{"compound": "CdSO4", "space_group": "Cmcm", "method": "r2SCAN+D4", "remark": "doubtful: it includes the strain energy of another functional's geometry", "heat of formation [eV atom⁻¹]": -1.62, "observed": "CdSO4 (Pmn21): formation enthalpy = -935 kJ/mol (298 K)"}
{"compound": "Sr3CaSi8 (strontium calcium silicide)", "space_group": "R32", "system": "neutral Si vacancy defect (Vac_{Si}) (site 2 of 2), 24-atom supercell", "method": "DFT (LDA)", "theoretical energy gap between occupied and unoccupied states [eV]": 0.000}
{"compound": "A15 Ta3Sb", "system": "Pb-for-Sb substitution (Pb_{Sb}), sublattice concentration 1/8", "method": "DFT-PBE", "energy of substitution [eV]": 1.47}
{"compound": "ZrTi3N4 (zirconium titanium nitride)", "space_group": "C2/m", "method": "DFT-PBE", "electronic DOS in a window of about ±0.2 eV centered on the Fermi energy [states/eV per atom]": 0.421}
{"compound": "SnPbSeTe", "space_group": "R3m", "system": "Sb-for-Sn substitution (Sb_{Sn}), sublattice concentration 1/7", "method": "DFT-PBE", "remark": "doubtful: the cells may differ in a second way, such as a distortion that only some of them made, so their differences needn't come from the stated change", "atomic volume change ΔΩ/Ω0 [%]": -1.097}
{"compound": "SnGe2 (tin germanide)", "space_group": "P3m1", "system": "In-for-Ge substitution (In_{Ge}) (next to 4 Ge), sublattice concentration 1/16", "method": "DFT-PBE", "electronic DOS in a window of about ±0.4 eV centered on the Fermi energy [states/eV per atom]": 0.145}
{"compound": "Zn2Cd4S3Se3", "space_group": "P3m1", "system": "I-for-S substitution (I_{S}) (site 2 of 3), sublattice concentration 1/9", "method": "PET-OMAD-S (machine-learned potential)", "energy of substitution [eV]": 0.83}
{"compound": "CuO (copper(II) oxide)", "space_group": "P4_2/mmc", "method": "MACE-MPA-0 (machine-learned potential)", "heat of formation [eV atom⁻¹]": -0.72, "observed": "CuO (tenorite, C2/c): formation enthalpy = -157.3 kJ/mol (298 K)"}
{"compound": "InGaSe2 (indium gallium selenide)", "space_group": "Cm", "system": "2D slab, layer count 1", "method": "PBE+D3(BJ)", "electron affinity [eV]": 4.19}
{"compound": "BaCa2Sb2 (barium calcium antimonide)", "space_group": "P-3m1", "system": "(11-20) slab, film 5.1 angstroms in thickness", "method": "DFT (LDA)", "E_surf [J m⁻²]": 0.63}
{"compound": "In2AlP2Sb", "space_group": "P3m1", "method": "DFT-PBEsol", "electronic DOS in a window of about ±0.4 eV centered on the Fermi energy [states/eV per atom]": 0.085}
{"compound": "TaMoN2", "space_group": "P-3m1", "system": "(10-10) surface, 7.5 Å film", "method": "DFT-PBEsol", "E_vac − EF [eV]": 4.47}
{"compound": "Ga2AsSb", "space_group": "P3m1", "system": "(11-20) surface, 8.4 Å film", "method": "DFT-PBE", "IP [eV]": 4.92}
{"compound": "(11-20) CaFCl surface", "space_group": "P6_3/mmc", "system": "film 9.8 angstroms in thickness", "method": "PBE+D3(BJ)", "theoretical band-gap energy [eV]": 5.30}
{"compound": "PdPtGe2 (palladium platinum germanide)", "space_group": "Pmn2_1", "method": "DFT-PBEsol", "heat of formation [eV atom⁻¹]": -0.53}
{"compound": "(11-20) In2CTe surface", "space_group": "R3m", "system": "film 6.0 angstroms in thickness", "method": "PBE+D3(BJ)", "remark": "doubtful: it includes the strain energy of another functional's geometry", "E_surf [J m⁻²]": 0.74}
{"compound": "HfSn3S8 (hafnium tin sulfide)", "space_group": "P-3m1", "system": "2D slab, 2 ML", "method": "HSE06@PBE", "electron affinity [eV]": 5.55}
{"compound": "HfZr2TiN4 (hafnium zirconium titanium nitride)", "space_group": "R3m", "system": "neutral Ti vacancy defect (Vac_{Ti}), 32-atom supercell", "method": "DFT-PBE", "electronic DOS in a window of about ±0.4 eV centered on the Fermi energy [states/eV per atom]": 0.293}
{"compound": "Na2ZrSe3", "space_group": "P-1", "method": "DFT-PBEsol", "average volume per atom [Å³ per atom]": 23.5, "observed": "Na2ZrSe3 (C2/m): volume = 23.81 Å³/atom (diffraction)"}
{"compound": "CuNiRh4S8 (copper nickel rhodium sulfide)", "space_group": "F-43m", "method": "DFT-r2SCAN", "remark": "doubtful: the average over energy may be far from the value at the Fermi level itself, and can even change the other way", "electronic DOS in a window of about ±0.4 eV centered on the Fermi energy [states/eV per atom]": 0.594}
{"compound": "Se (selenium)", "space_group": "P3_121", "system": "neutral interstitial Cu atom (Cu_{i}), 27 atoms per supercell, pure elements as reference", "method": "r2SCAN+D3(BJ)", "remark": "doubtful: it includes the strain energy of another functional's geometry", "formation enthalpy [eV]": 1.59}
{"compound": "In2Te5", "space_group": "Cmc21", "system": "sheet, 1 layer", "method": "r2SCAN+D4", "electron affinity [eV]": 3.85}
{"compound": "(11-20) trigonal dititanium carbide surface", "space_group": "R-3m", "system": "film 4.6 angstroms in thickness", "method": "DFT-PBE", "electronic DOS in a window of about ±0.2 eV centered on the Fermi energy [states/eV per atom]": 1.190}
{"compound": "MgCdTe2 (magnesium cadmium telluride)", "space_group": "R3m", "system": "P-for-Te substitution (P_{Te}) (next to 3 Cd and 1 Mg), +0.75% biaxial strain in the (0001) plane (cubic {111}), 1 in 14 substituted", "method": "DFT-PBEsol", "lattice parameter along the a axis [Å]": 4.613, "c-axis lattice parameter [Å]": 21.90, "mean dopant-site bond length (CN = 4) [Å]": 2.510, "atomic volume change ΔΩ/Ω0 [%]": -1.320}